Computed values

We ran r2SCAN+rVV10 on Hg2Zn3O5 (P-3m1) and found that its formation enthalpy is -1.03 eV per atom.
When TaOsC (P3m1) is calculated with r2SCAN meta-GGA, the formation enthalpy is 0.07 eV per atom.
When tetragonal CuO$_6$Sr$_2$Ta (No. 87) is calculated with r2SCAN+U, the formation enthalpy is -2.69 eV per atom.
When VN (P63/mmc) (no spin) is calculated with r2SCAN meta-GGA, the formation enthalpy is -1.22 eV per atom. In the lab, VN (Fm-3m) shows a formation enthalpy of -52 kcal/mol (298 K).
When tetragonal H$_8$Pd$_3$Sc$_7$ (No. 123) is calculated with r2SCAN meta-GGA, the formation enthalpy is -0.79 eV per atom.
When cubic yttrium monoarsenide (No. 216) is calculated with HSE06 hybrid DFT, the formation enthalpy is -1.21 eV per atom. In experiments on YAs (NaCl structure, Fm-3m), the formation enthalpy is -77.4 kcal/mol.
We ran r2SCAN meta-GGA on Ti2Mn3Al (P63/mmc) (no spin) and found that its formation enthalpy is -0.12 eV per atom.
When trigonal Cr$_2$Ge (No. 164) is calculated with r2SCAN meta-GGA, the formation enthalpy is 0.06 eV per atom.
When rhombohedral tellurium(VI) oxide (No. 148) is calculated with r2SCAN+rVV10, the formation enthalpy is -0.94 eV per atom. Experimentally, TeO3 (R-3c) has a formation enthalpy of -348 kJ/mol (298 K).
We ran r2SCAN+rVV10 on monoclinic GeSSi (No. 3) and found that its formation enthalpy is -0.23 eV per atom.
When rhombohedral As$_3$Ga$_2$Sb (No. 160) (NSP calculation) is calculated with r2SCAN+rVV10, the formation enthalpy is -0.24 eV per atom.
We ran LAK on tetragonal CaCsP (No. 129) and found that its formation enthalpy is -0.97 eV per atom.
When orthorhombic calcium pentafluoroaluminate (No. 63) is calculated with r2SCAN meta-GGA, the formation enthalpy is -3.99 eV per atom.
We ran HSE06 hybrid DFT on monoclinic GeK$_{10}$MgS$_{20}$Sc$_8$ (No. 3) and found that its formation enthalpy is -1.75 eV per atom.
We ran r2SCAN meta-GGA on monoclinic Au$_2$O$_6$Ru (No. 11) and found that its formation enthalpy is -0.39 eV per atom.
When triclinic sodium tetratungstate (No. 2) is calculated with r2SCAN meta-GGA, the formation enthalpy is -2.25 eV per atom.
We ran r2SCAN meta-GGA on monoclinic Ga$_2$HfO$_5$ (No. 10) and found that its formation enthalpy is -2.69 eV per atom.
We ran r2SCAN meta-GGA on monoclinic bismuth(III) phosphate (No. 15) and found that its formation enthalpy is -2.04 eV per atom. Experimentally, BiPO4 (monoclinic, P21/c) has a formation enthalpy of -1173 kJ/mol, or -2.026 eV/atom.
We ran r2SCAN+rVV10 on monoclinic CN$_4$O$_2$Rb (No. 15) and found that its formation enthalpy is -0.23 eV per atom.
When cubic Mn$_2$MoO$_4$ (No. 227) is calculated with r2SCAN+U, the formation enthalpy is -1.89 eV per atom.
We ran r2SCAN meta-GGA on Na2HfGeO5 (P21/c) (no spin) and found that its formation enthalpy is -2.51 eV per atom.
When monoclinic Co$_5$NiO$_{12}$ (No. 12) is calculated with r2SCAN+U+rVV10, the formation enthalpy is -0.78 eV per atom.
When tetragonal In$_3$Mn$_2$Ti$_5$ (No. 123) is calculated with r2SCAN meta-GGA, the formation enthalpy is -0.20 eV per atom.
When SrO2 (Immm) is calculated with r2SCAN meta-GGA, the formation enthalpy is -2.08 eV per atom. As measured, SrO2 (I4/mmm) has a formation enthalpy of -633.6 kJ/mol (298 K, Kubaschewski thermochemical tables).
We ran r2SCAN meta-GGA on B20 ruthenium monosilicide and found that its formation enthalpy is -0.66 eV per atom. Experiment gives RuSi (phase not stated) a formation enthalpy of -15.9 kcal/mol (298 K).
We ran r2SCAN+rVV10 on Sn2SiO6 (P6322) and found that its formation enthalpy is -2.07 eV per atom.
When cubic Bi$_3$GdO$_6$ (No. 206) is calculated with r2SCAN+rVV10, the formation enthalpy is -1.87 eV per atom.
When tetragonal Au$_5$O$_4$V (No. 119) is calculated with r2SCAN+U, the formation enthalpy is -0.58 eV per atom.
We ran r2SCAN meta-GGA on InGeSi (P-3m1) and found that its formation enthalpy is 0.01 eV per atom.
We ran r2SCAN meta-GGA on monoclinic Pd$_3$SV (No. 9) and found that its formation enthalpy is -0.29 eV per atom.
When triclinic Cs$_4$NNaPbS$_3$ (No. 1) is calculated with HSE06 hybrid DFT, the formation enthalpy is -0.86 eV per atom.
When CuMgMo2N3 (Pm) is calculated with r2SCAN meta-GGA, the formation enthalpy is -0.71 eV per atom.